Computed values

1. Li2O2 (No. 2): DFT-r2SCAN (remark: without LO-TO splitting) highest Γ-point phonon frequency 875 1/cm; vs observed: Li2O2 (P63/mmc): highest zone-centre phonon 790 cm⁻¹ (powder, Raman)
2. BeBrCl (No. 12): r²SCAN+rVV10 (remark: without LO-TO splitting) highest Γ-point phonon frequency 648 1/cm
3. 6H-PbI2 (No. 156): r²SCAN+rVV10 (remark: without LO-TO splitting) highest Γ-point phonon frequency 127 1/cm; vs observed: PbI2 (layered hexagonal, P-3m1): highest zone-centre phonon 94.1 cm⁻¹ (film, 300 K, Raman)
4. jeppeite (K2Ti6O13) (No. 12): DFT-HSE06 (remark: without LO-TO splitting) highest Γ-point phonon frequency 940 1/cm
5. Ca3B2N4 (No. 148): DFT-r2SCAN (remark: without LO-TO splitting) highest Γ-point phonon frequency 1782 1/cm
6. NbO2Cl (No. 40): r²SCAN+rVV10 (remark: without LO-TO splitting) highest Γ-point phonon frequency 851 1/cm
7. Rb2TlLuF6 (No. 225): DFT-r2SCAN (remark: without LO-TO splitting) highest Γ-point phonon frequency 516 1/cm
8. Pb(N3)Br (Pnma): r²SCAN+rVV10 (remark: without LO-TO splitting) highest Γ-point phonon frequency 2191 1/cm
9. ScP3O8F2 (No. 5): DFT-r2SCAN (remark: without LO-TO splitting) highest Γ-point phonon frequency 1253 1/cm
10. Ti(SCN)2Cl2 (No. 2): r²SCAN+D4 (remark: without LO-TO splitting) highest Γ-point phonon frequency 2082 1/cm
11. AgSbP2Se6 (No. 148): DFT-r2SCAN (remark: without LO-TO splitting) highest Γ-point phonon frequency 459 1/cm
12. ThOBr2 (P63/mmc): DFT-r2SCAN (remark: without LO-TO splitting) highest Γ-point phonon frequency 372 1/cm
13. NaAlSiO4 (No. 1): r²SCAN+rVV10 (remark: without LO-TO splitting) highest Γ-point phonon frequency 1107 1/cm
14. TlInSe2 (No. 10): r²SCAN+rVV10 (remark: without LO-TO splitting) highest Γ-point phonon frequency 175 1/cm
15. ilmenite-type MgTiO3: DFT-r2SCAN (remark: without LO-TO splitting) highest Γ-point phonon frequency 717 1/cm; vs observed: highest zone-centre phonon 714 cm⁻¹ (powder, 293 K, Raman spectroscopy)
16. LuCl3 (No. 225): r²SCAN+rVV10 (remark: without LO-TO splitting) highest Γ-point phonon frequency 277 1/cm